Computed values

compound, symmetry, theory, bulk modulus [GPa], observed
AlFe₇, "I4/mmm, tetragonal", r²SCAN, 170, -
B2 CoFe, -, r²SCAN, 200, bulk modulus = 188 GPa (300 K)